Computed values

1. zircon-type HoVO4: PET-OMat-S+D3(BJ) (machine-learned potential) volume per atom 13.4 Å³ per atom [experiment: volume = 12.98 Å³/atom (diffraction)]
2. Mn3V2PtC2 (Cm): MACE-MPA-0 (machine-learned potential) volume per atom 10.8 Å³ per atom
3. Sc3RuCoAl2Ga2 (Pm): MACE-MPA-0 (machine-learned potential) volume per atom 16.6 Å³ per atom
4. TiPdZnAl (F-43m): r2SCAN volume per atom 14.8 Å³ per atom
5. ZrSn3O8 (I-42m): PBEsol volume per atom 11.4 Å³ per atom
6. AmP (Fm-3m): r2SCAN volume per atom 24.1 Å³ per atom [experiment: volume = 23.29 Å³/atom (diffraction)]
7. Sc2NO (C2/c): MACE-MPA-0 (machine-learned potential) volume per atom 11.2 Å³ per atom
8. Sr2IrCo (R3m): PBEsol volume per atom 29.5 Å³ per atom
9. Y2ZrAs3 (I4/mmm): PET-OMAD-S (machine-learned potential) volume per atom 22.1 Å³ per atom
10. Zr4CuGa (P4/mcc): r2SCAN volume per atom 19.8 Å³ per atom
11. PtPb2 (I4/mcm): r2SCAN+SOC volume per atom 23.7 Å³ per atom
12. Pt2SeS3 (P-3m1): rev-vdW-DF2 volume per atom 18.9 Å³ per atom
13. YInSe2 (R-3m): optPBE-vdW volume per atom 29.3 Å³ per atom
14. SnSi3 (P-4m2): PET-MAD-S 1.6 (machine-learned potential) volume per atom 23.5 Å³ per atom
15. HfMnCu4Ga2 (P4/mmm): PBEsol volume per atom 13.5 Å³ per atom
16. BaPd2Au (R-3m): PBEsol volume per atom 23.9 Å³ per atom
17. CdHg3Se4 (I-42m): HSEsol volume per atom 28.3 Å³ per atom
18. Mo2Si3C5 (Imm2): r2SCAN volume per atom 11.5 Å³ per atom
19. Ga6Al4AsN3P6 (C2): PBEsol volume per atom 17.1 Å³ per atom
20. CdMg4ZnTe6 (Cm): PBEsol volume per atom 32.6 Å³ per atom
21. LaIrRhSb2 (P4/nmm): r2SCAN volume per atom 21.9 Å³ per atom
22. Sc6IrTeSe (P-62c): BEEF-vdW volume per atom 21.4 Å³ per atom
23. Nb5Ru6Pd (Immm): r2SCAN volume per atom 15.6 Å³ per atom
24. KAgReBr6 (P312): PBEsol volume per atom 32.6 Å³ per atom